When FeAl in Pm-3m is calculated with DFT-PBEsol, the average volume per atom is 11.5 Å3/atom. Measurements on it find a volume of 12.32 Å³/atom (diffraction). We ran DFT (LDA) on h-BN ((0001) in-plane biaxial strain of -4.5%, no out-of-plane cell relaxation) and found that its electron band mass is 0.50 m_e. We ran BLYP on AgCu5 in P-62m, hexagonal and found that its ΔHf is 0.07 eV per atom. When AsIn5P2SnTe in P1, triclinic is calculated with DFT-r2SCAN, the directionally averaged hole effective mass (harmonic mean) is 0.075 m_e. When AsCoRh2 in I4/mmm, tetragonal (constrained to the Rh2CoSb lattice) is calculated with WC, the average DOS within approximately ±0.2 eV of the Fermi level is 0.747 states/eV per atom, the avg. Fermi velocity vF is 3.025 10⁵ m/s, the DOS spin polarization near EF is -14.36 % and the maximum atom-resolved spin moment is 1.776 Bohr magnetons. When Au5Sn in R32 is calculated with DFT-r2SCAN, the a is 5.133 Å, the c-axis lattice parameter is 14.53 Å, the theoretical density is 16.58 g/cm3, the mean nearest-neighbour distance is 2.933 Å, the shortest Sn–X distance (X in the first shell) is 2.964 Å and the d_max from Sn to its first coordination shell is 2.973 Å. In experiments on it, a = 5.092, c = 14.333 Å (diffraction) and the density is 17.08 g/cm³ (ζ', hcp). We ran SOGGA on CrN5Zr4 in R-3m, rhombohedral and found that its calculated bandgap is 0.00 eV. We ran DFT-HSE06 on Al6MnSr in P4/mmm, tetragonal (remark: doubtful) and found that its ΔHf is -0.09 eV per atom. When Cu2MgNb in Fm-3m, cubic is calculated with PBEsol+SOC, the average DOS within approximately ±0.2 eV of the Fermi level is 0.556 states/eV per atom. We ran SevenNet-0 (machine-learned potential) on B7N5P2 in R3m, rhombohedral ((11-20) in-plane biaxial strain of +1.5%, no out-of-plane cell relaxation) and found that its energy difference ΔE with respect to the unstrained lattice is 5.968 meV per atom and its direction-averaged in-plane stress σip (positive for tension) is 8.156 GPa. We ran DFT-PBEsol on AsCaCu in I41md, tetragonal and found that its ΔHf is -0.77 eV per atom. When Cr4PtRh in F-43m, cubic is calculated with TM, the average volume per atom is 12.2 Å3/atom.